Formula & Space group & System & Theory & Remark & Result & measured \\
\hline
AgCl$_6$Rb$_2$Y & Fm$\bar{3}$m & - & GGA-PBEsol & - & V/N 28.9 Å³ per atom & - \\
S$_4$Se$_2$Sn$_3$ & - & 2D form, both in-plane lattice constants changed by +0.5% & GGA-PBE & doubtful & VBM depth below vacuum 6.01 eV & - \\
GaIn$_2$P$_3$ & P3m1 & +1.5% equibiaxial strain in (0001) & GGA-PBEsol & - & calculated smallest direct gap 0.472 eV & - \\
wurtzite CuI & P6$_3$mc & +3% strain along the [0001] axis, no transverse cell relaxation & GGA-PBE & - & frequency of the lowest Γ-point optical mode (negative values denote imaginary frequencies) 42.79 1/cm & - \\
GeNbO$_4$ & I$\bar{4}$m2 & - & PET-OMAD-S (machine-learned potential) & - & single-crystal elastic constant C44 34.26 GPa; VRH Poisson's ratio 0.346; v$_L$ (polycrystal) 6.286 km/s; transverse sound velocity v$_t$ of the polycrystalline aggregate 3.052 km/s; Debye temperature from elastic constants 443.1 K & - \\
Hf2ZrTiO8 & Pmm2 & - & MACE-MPA-0 (machine-learned potential) & - & V/N 11.2 Å³ per atom & - \\
InN$_3$ScY & Imm2 & - & SevenNet-0 (machine-learned potential) & - & bulk modulus K 166 GPa & - \\
NV & Fm$\bar{3}$m & at 9 GPa & GGA-PBEsol & - & V/N 8.2 Å³ per atom & NV (Fm-3m) at ambient pressure: volume 8.82 Å³/atom (293 K, diffraction) \\
CuAu-ordered AlGaN$_2$ & - & - & HSE03 & - & calculated smallest direct gap 3.940 eV & - \\
Al$_2$BGaN$_4$ & P3m1 & - & SevenNet-0 (machine-learned potential) & without LO-TO splitting & maximum zone-center phonon frequency (no LO-TO splitting) 1062 1/cm & - \\
Te$_2$Zr & P$\bar{3}$m1 & - & PBE+D3(BJ) & without LO-TO splitting & maximum zone-center phonon frequency (no LO-TO splitting) 225 1/cm & - \\
CsRbFe4As4 & C2/m & spins ferromagnetic & GGA-PBE & - & net spin moment 0.30 μ_B/atom & - \\
HfO$_4$Si & Cmmm & - & HSE06@PBE & - & calculated energy band gap 3.71 eV & HfO4Si (amorphous): band gap 6.0 eV \\
HfN$_4$NbTi$_2$ & Pmm2 & - & MACE-MPA-0 (machine-learned potential) & - & bulk modulus K 257 GPa & - \\
HfO$_4$Ti & Pmn2$_1$ & - & LDA & - & V/N 18.1 Å³ per atom & - \\
FeLaO$_6$Ti$_2$ & I$\bar{4}$2m & - & r²SCAN & - & net spin moment 0.30 μ_B/atom & - \\